First-principles data

formula	space group	system	theory	remark	result	measured
orthorhombic HfTa2Nb2C5	Imm2, No. 44	(001)-plane biaxial strain: +2%	DFT-PBE	-	electronic density of states near the Fermi level (within about 0.2 eV) 0.310 states/eV per atom; strain energy 16.93 meV/atom; half-trace of the in-plane stress tensor (compression negative) 11.82 GPa	-
orthorhombic In2Ga2AsP3	Imm2, No. 44	at 0.5 GPa	DFT-PBE	-	electronic density of states near the Fermi level (within about 0.2 eV) 0.364 states/eV per atom	-
A15 Ti3Ir	Pm-3n	-	DFT (r2SCAN)	-	electronic density of states near the Fermi level (within about 0.2 eV) 1.254 states/eV per atom	-
Sn2PbSi	Pmm2	-0.75% biaxial strain in the (001) plane	LDA (VWN)	doubtful	electronic density of states near the Fermi level (within about 0.2 eV) 0.148 states/eV per atom	-
Sr2TiNbO6	P4/mmm	-2% biaxial strain in the (001) plane	DFT (r2SCAN)	-	electronic density of states near the Fermi level (within about 0.2 eV) 0.195 states/eV per atom	-
tetragonal LaNi2P2	I4/mmm, No. 139	-	DFT-PBEsol	-	electronic density of states near the Fermi level (within about 0.2 eV) 0.384 states/eV per atom	-
hexagonal La3Ag3Si2Ge	P-6, No. 174	-	DFT (LDA)	doubtful	electronic density of states near the Fermi level (within about 0.2 eV) 0.174 states/eV per atom	-
hcp Ni	P6_3/mmc, No. 194	uniaxial [1-100] strain of +1.6%, laterally clamped	DFT (LDA)	-	electronic density of states near the Fermi level (within about 0.2 eV) 2.025 states/eV per atom; electron spin polarization in an energy window around EF -83.36 %; highest spin moment of any atom 0.681 μB; strain energy 3.394 meV/atom; uniaxial normal stress (compression negative) 6.166 GPa	unstrained Ni (Fm-3m): ordered moment 0.62 μB (for Ni, neutron scattering)
trigonal CoAg2Al5	P-3m1, No. 164	-	MS2	-	electronic density of states near the Fermi level (within about 0.2 eV) 0.388 states/eV per atom; electron spin polarization in an energy window around EF -16.06 %; highest spin moment of any atom 1.119 μB	-
half-Heusler MgPtSb	-	-	DFT-PBEsol	-	electronic density of states near the Fermi level (within about 0.2 eV) 0.413 states/eV per atom; mean carrier speed at the Fermi energy 8.074 10⁵ m/s	-
tetragonal Fe4SeTe3	P4mm, No. 99	-	LAK	-	electronic density of states near the Fermi level (within about 0.2 eV) 0.596 states/eV per atom; electron spin polarization in an energy window around EF 0.77 %; highest spin moment of any atom 2.801 μB	-
tetragonal Nb3Ga2	P4/mbm, No. 127	same cell size and shape as Zr3Ga2	PW91	-	electronic density of states near the Fermi level (within about 0.2 eV) 0.491 states/eV per atom	-
tetragonal CdVO2S	P4/mmm, No. 123	-	DFT-PBE	-	electronic density of states near the Fermi level (within about 0.2 eV) 0.293 states/eV per atom; electron spin polarization in an energy window around EF 70.88 %; highest spin moment of any atom 0.893 μB	-
tetragonal GaSb	P4/mmm, No. 123	-	DFT-PBEsol	-	electronic density of states near the Fermi level (within about 0.2 eV) 0.456 states/eV per atom; mean carrier speed at the Fermi energy 10.74 10⁵ m/s	-
InPb4Te5	I4/mmm	-3% uniaxial strain along [100]	DFT-PBEsol	doubtful: the k-mesh, or the interpolation on it, may be too coarse	electronic density of states near the Fermi level (within about 0.2 eV) 0.166 states/eV per atom	-
SrHfBr2	P-3m1	-	revTPSS	-	electronic density of states near the Fermi level (within about 0.2 eV) 0.455 states/eV per atom; mean carrier speed at the Fermi energy 3.055 10⁵ m/s	-
hcp Zn	-	at 5 GPa	DFT (r2SCAN)	-	electronic density of states near the Fermi level (within about 0.2 eV) 0.179 states/eV per atom	-
HfVNb2Si4	Pmmm	at 20 GPa	DFT-PBE	-	electronic density of states near the Fermi level (within about 0.2 eV) 0.514 states/eV per atom	-
tetragonal KLaFeTaO6	P4mm, No. 99	-	r2SCAN+rVV10	not the ground state	electronic density of states near the Fermi level (within about 0.2 eV) 0.091 states/eV per atom; electron spin polarization in an energy window around EF -39.14 %; highest spin moment of any atom 3.769 μB	-
monoclinic PtPdIr2Si4	Pm, No. 6	-	DFT-PBE	-	electronic density of states near the Fermi level (within about 0.2 eV) 0.154 states/eV per atom	-
monoclinic CrCoNi2B4	Pm, No. 6	(001)-plane biaxial strain: +1.5%	DFT-PBEsol	-	electronic density of states near the Fermi level (within about 0.2 eV) 0.460 states/eV per atom; strain energy 4.267 meV/atom; half-trace of the in-plane stress tensor (compression negative) 6.122 GPa	-
hcp Tl	-	(0001)-plane biaxial strain: -0.5%	DFT (r2SCAN)	-	electronic density of states near the Fermi level (within about 0.2 eV) 0.411 states/eV per atom; mean carrier speed at the Fermi energy 11.45 10⁵ m/s; strain energy 0.316 meV/atom; half-trace of the in-plane stress tensor (compression negative) -0.257 GPa	-
Hf2InC MAX phase	P63/mmc	+4.5% biaxial strain in the (0001) plane, other dimensions held	DFT-PBE	-	electronic density of states near the Fermi level (within about 0.2 eV) 0.259 states/eV per atom; half-trace of the in-plane stress tensor (compression negative) 12.59 GPa	-
tetragonal Cu2KSe2	I4/mmm, No. 139	-	DFT-PBEsol	-	electronic density of states near the Fermi level (within about 0.2 eV) 0.507 states/eV per atom; direction-averaged ωp 2.707 eV; unscreened plasma energy in the basal plane 3.191 eV; Drude plasma energy ħω_p along the c axis 1.271 eV; direction-averaged ρλ 24.56 10⁻¹⁶ Ω m²; in-plane ρλ product 17.89 10⁻¹⁶ Ω m²	-
beta-MgPd3	-	-	DFT-PBEsol	-	electronic density of states near the Fermi level (within about 0.2 eV) 0.926 states/eV per atom; mean carrier speed at the Fermi energy 3.351 10⁵ m/s	-
CsCl-type LaAg	Pm-3m, No. 221	-	MS2	-	electronic density of states near the Fermi level (within about 0.2 eV) 1.027 states/eV per atom; mean carrier speed at the Fermi energy 4.663 10⁵ m/s	-
cubic PtTi	Pm-3m, No. 221	same cell size and shape as NiTi	DFT-PBEsol	-	electronic density of states near the Fermi level (within about 0.2 eV) 1.248 states/eV per atom; mean carrier speed at the Fermi energy 4.565 10⁵ m/s; C11 322.5 GPa; C12 445.1 GPa; C44 116.9 GPa	-
TiTaCo6	P4/mmm	+2.25% shear strain between [110] and [001]	DFT-PBE	-	electronic density of states near the Fermi level (within about 0.2 eV) 1.151 states/eV per atom; strain energy 3.116 meV/atom; shear stress component 3.738 GPa	-
InS	P63/mmc	-	DFT (r2SCAN)	-	electronic density of states near the Fermi level (within about 0.2 eV) 0.318 states/eV per atom	-
IrNiSi2	Pmn21	-	DFT (LDA)	-	electronic density of states near the Fermi level (within about 0.2 eV) 0.174 states/eV per atom	-
trigonal Hf6CO	P312, No. 149	-	DFT-PBEsol	-	electronic density of states near the Fermi level (within about 0.2 eV) 0.428 states/eV per atom	-
fluorite-type CoSi2	-	-	DFT-PBE	-	electronic density of states near the Fermi level (within about 0.2 eV) 0.339 states/eV per atom; mean carrier speed at the Fermi energy 7.513 10⁵ m/s	-